Calculated properties

r²SCAN gives a two-dimensional (2D) nanosheet of Hf3ZrSe8 a VBM depth below vacuum of 5.96 eV.

HSE06@PBE gives InAlO3 (Cm) a calculated band gap of 3.62 eV.

r²SCAN predicts that Sc2InN3 (P-3m1) (under biaxial strain of +2% in the (10-10) plane) has a lowest ω_opt(Γ) (< 0 if imaginary) of 69.72 cm-1, a ⟨ε∞⟩ of 8.597 and a static refractive index n(0) averaged over directions of 2.932.

MACE-MPA-0 (machine-learned potential) gives ZnSiN2 (R3m) (+1.5% biaxial strain in the (0001) plane) an E(ε) − E(0) of 5.450 meV/atom and an average in-plane stress (tensile positive) of 5.243 GPa.

WC predicts that ZrNbN2 (P3m1) has an E_f of -1.11 eV atom⁻¹.

GLLB-SC gives Ga2AlAs3 (P3m1) (+2.4% equibiaxial strain in (0001), other strain components zero) an electron effective mass m* of 0.06 m_e.

PBE gives a two-dimensional (2D) nanosheet of Bi4Sb2Se9 a VBM depth below vacuum of 5.86 eV.

PBEsol gives cubic BaZrO3 (Pm-3m) a VRH shear modulus G of 100.3 GPa, a Young's modulus (Voigt–Reuss–Hill average) of 249.1 GPa, an elastic stiffness constant C11 of 319.7 GPa, an elastic stiffness constant C12 of 81.46 GPa and an elastic stiffness constant C44 of 89.40 GPa. Measurements on it find a shear modulus of 97.2 GPa (polycrystal, 96% dense, 298 K) and a Young's modulus of 243 GPa.

r²SCAN predicts that GeBi2Sb2Te7 (P-3m1) has a hole effective mass (harmonic mean over directions) of 0.073 m_e.

HSE06 predicts that Al3GaB2N6 (P1) (on the lattice of Al3InB2N6) has a calculated minimum direct band gap of 5.393 eV.

r²SCAN gives Li3In (Fm-3m) a mean atomic volume of 18.5 Å^3/atom.

LDA predicts that tetradymite-type Sb2SeTe2 (R-3m) (+2.4% [0001] uniaxial strain) (remark: without LO-TO splitting) has a highest phonon wavenumber at q = 0 (without LO–TO splitting) of 183 cm-1. Experimentally, unstrained Sb2SeTe2 (rhombohedral tetradymite-type, R-3m) has a highest zone-centre phonon of 168 cm⁻¹ (300 K, polarised micro-Raman).

PBEsol gives RuNiCu3 (I4mm) (-2.4% equibiaxial strain in (110), other strain components zero) a calculated band gap of 0.00 eV.

LDA predicts that RbCaBr2I (Pmma) has an electron effective mass m* of 0.33 m_e.

LDA predicts that TiMoAl4 (F222) has a density of states within about 0.2 eV of the Fermi energy of 1.123 states/eV per atom, a spin polarisation near the Fermi level of 1.19 % and a largest local magnetic moment (spin contribution) of 0.173 Bohr magnetons.

PBEsol predicts that MnFe3Ni12 (P4/mmm) (-0.8% biaxial strain in the (001) plane) has a net spin moment of 1.20 μB/atom.

PBE predicts that SrHgPBr (Pmm2) (-2% [001] uniaxial strain) has a cell parameter a of 4.556 angstrom, a lattice parameter b of 6.099 angstrom, a c of 4.514 angstrom, a mass per unit volume of 5.284 g/cm^3, a mean nearest-neighbour distance of 2.797 angstrom and a min. Sr–1NN distance of 3.086 angstrom.

SevenNet-l3i5 (machine-learned potential) predicts that AuBi8Sb (C222) has an E_f of 0.06 eV atom⁻¹.

r²SCAN predicts that RbSr2AsI2 (P-6m2) has a calculated minimum direct band gap of 1.186 eV.

PBEsol predicts that Sr4RhSbO8 (C2/m) has a calculated band gap of 0.00 eV.

MACE-MPA-0 (machine-learned potential) predicts that NbSiC2 (P3m1) has a mean atomic volume of 12.3 Å^3/atom.

r2SCAN+rVV10 predicts that SnS2 (Ibam) has a calculated band gap of 2.41 eV. Measurements on SnS2 (CdI2 type, P-3m1) find a band gap of 2.22 eV (single crystal, 300 K, indirect, allowed transitions, optical absorption).

PBEsol predicts that CsNa3S2 (C2/m) has a VRH shear modulus G of 7.89 GPa and a Young's modulus (Voigt–Reuss–Hill average) of 20.60 GPa.

GLLB-SC predicts that K4CdP2 (R-3m) (+1% [0001] uniaxial strain) has a calculated minimum direct band gap of 3.114 eV.